Calculations on Sn3AgAu4Sr2 [P-4m2] with r2SCAN yield a density of states within about 0.2 eV of the Fermi level of 0.339 states/eV per atom. Calculations on Pt3V [P63/mmc] (nonmagnetic calculation) with r2SCAN+rVV10 yield a density of states within about 0.2 eV of the Fermi level of 1.154 states/eV per atom and an energy relative to the ferromagnetic start of 100.2 meV per V atom. Calculations on AgMgBa6 [I4/mmm] with LDA yield a density of states within about 0.2 eV of the Fermi level of 1.310 states/eV per atom. Calculations on WScMg2O6 [C2/m] with TM (remark: doubtful: a missing or small moment may come from starting with too little spin, or none) yield a density of states within about 0.2 eV of the Fermi level of 0.435 states/eV per atom. With PBEsol, we obtain for AgPdF4 [C2/m] a density of states within about 0.2 eV of the Fermi level of 0.435 states/eV per atom, a shear modulus (Hill average) of 12.65 GPa, a Young's modulus (Hill average) of 35.73 GPa, a Poisson's ratio (Hill average) of 0.413, a longitudinal speed of sound in a polycrystal of 3.912 km/s and a transverse speed of sound in a polycrystal of 1.508 km/s. Calculations on Pb3PdSr [I4mm] with r2SCAN (remark: doubtful) yield a density of states within about 0.2 eV of the Fermi level of 0.349 states/eV per atom. With r2SCAN-L, we obtain for ordered Ta0.6Nb0.4C [Immm] (ε_biax = +2.25% in the (010) plane) a density of states within about 0.2 eV of the Fermi level of 0.363 states/eV per atom. With PBEsol, we obtain for Bi2SnBa2 [Ibam] (with the lattice vectors of Ba2ZnBi2) a density of states within about 0.2 eV of the Fermi level of 0.483 states/eV per atom. With mBEEF, we obtain for MgZrPd2 [Cmmm] (+3% biaxial strain in the (100) plane) a density of states within about 0.2 eV of the Fermi level of 0.659 states/eV per atom. Calculations on Zn2V6N [P4/mmm] (with the lattice vectors of Ni6Zn2N) with LDA yield a density of states within about 0.2 eV of the Fermi level of 0.765 states/eV per atom. Calculations on BiS [C2/m] with rVV10 yield a density of states within about 0.2 eV of the Fermi level of 0.201 states/eV per atom and a mean Fermi velocity of 4.558 10⁵ m/s. With LDA, we obtain for CuPdV2 [P4/mmm] a density of states within about 0.2 eV of the Fermi level of 1.009 states/eV per atom and a mean Fermi velocity of 3.078 10⁵ m/s. Calculations on BiTiSr2Se6 [R-3] with PBEsol yield a density of states within about 0.2 eV of the Fermi level of 0.548 states/eV per atom. With PBEsol, we obtain for Cr3NiSi4 [R3] a density of states within about 0.2 eV of the Fermi level of 0.764 states/eV per atom. With HSE06, we obtain for FeIr3 [Pm-3m] a density of states within about 0.2 eV of the Fermi level of 0.550 states/eV per atom, a spin polarisation near the Fermi level of 19.97 % and a largest spin moment on one atom of 3.553 μB. Calculations on Co2Pt2GeSi3 [Pm] with PBEsol yield a density of states within about 0.2 eV of the Fermi level of 0.232 states/eV per atom. With HSE06, we obtain for Cu2Sb-type manganese aluminum germanide [P4/nmm] (-2.25% equibiaxial strain in (001), other strain components zero) a density of states within about 0.2 eV of the Fermi level of 0.344 states/eV per atom, a spin polarisation near the Fermi level of -19.31 % and a largest spin moment on one atom of 3.128 μB. When unstrained MnAlGe (P4/nmm) is measured, the ordered moment is 1.4 μB (powder, for Mn, neutron diffraction). With AM05, we obtain for ZnMn3La2Si4 [P-4m2] (nonmagnetic calculation) a density of states within about 0.2 eV of the Fermi level of 1.141 states/eV per atom. Calculations on Mo3Ti [Fm-3m] (ε_biax = +3% in the (111) plane) with vdW-DF yield a density of states within about 0.2 eV of the Fermi level of 0.822 states/eV per atom and a mean Fermi velocity of 5.407 10⁵ m/s. Calculations on Sn2Ir3Sc2 [R3m] with v2-sregTM yield a density of states within about 0.2 eV of the Fermi level of 0.366 states/eV per atom. With HSE12, we obtain for NbZrSi2 [P-6m2] (external pressure of 5 GPa) a density of states within about 0.2 eV of the Fermi level of 0.325 states/eV per atom and a mean Fermi velocity of 7.791 10⁵ m/s. Calculations on lanthanum bismuthide [P4/mmm] with r2SCAN (remark: doubtful) yield a density of states within about 0.2 eV of the Fermi level of 0.395 states/eV per atom and a mean Fermi velocity of 3.555 10⁵ m/s. Calculations on Mn4Se2STe [I-42m] with PBEsol (remark: not the ground state) yield a density of states within about 0.2 eV of the Fermi level of 0.579 states/eV per atom, a spin polarisation near the Fermi level of -44.59 % and a largest spin moment on one atom of 4.241 μB. With LDA, we obtain for VNb3 [Cmcm] (uniaxially strained by -2% along [001]) a density of states within about 0.2 eV of the Fermi level of 1.526 states/eV per atom.